Calculated properties

compound & symmetry & case & method & remark & highest-frequency Γ mode without LO–TO splitting [cm⁻¹] & experiment \\
\hline
hexagonal rubidium yttrium indium sulfide (RbY$_{2}$InS$_{4}$) & P$\bar{6}$m2, hexagonal & - & DFT-PBEsol & without LO-TO splitting & 306 & - \\
rhombohedral SrPtCuZn intermetallic & R3m, rhombohedral & - & DFT-PBEsol & without LO-TO splitting & 227 & - \\
orthorhombic yttrium tungsten oxide (YWO$_{4}$) & Cmmm, orthorhombic & (001) in-plane biaxial strain of -3%, no out-of-plane cell relaxation & DFT-PBEsol & without LO-TO splitting & 869 & - \\
LaPt5P & P4/mmm & - & hybrid DFT (HSE06) & without LO-TO splitting & 313 & - \\
trigonal potassium rhodium selenide (KRhSe$_{2}$) & P$\bar{3}$m1, trigonal & - & MACE-MPA-0 (machine-learned potential) & without LO-TO splitting & 208 & - \\
orthorhombic TiNb$_{2}$Mn intermetallic & Immm, orthorhombic & - & DFT (r2SCAN) & without LO-TO splitting & 270 & - \\
zircon scandium orthovanadate & - & - & MACE-MPA-0 (machine-learned potential) & without LO-TO splitting & 899 & highest zone-centre phonon 914.2 cm⁻¹ (powder, Raman) \\
tetragonal tantalum gallium phosphide (TaGaP) & P4/nmm, tetragonal & - & DFT-PBEsol & without LO-TO splitting & 335 & - \\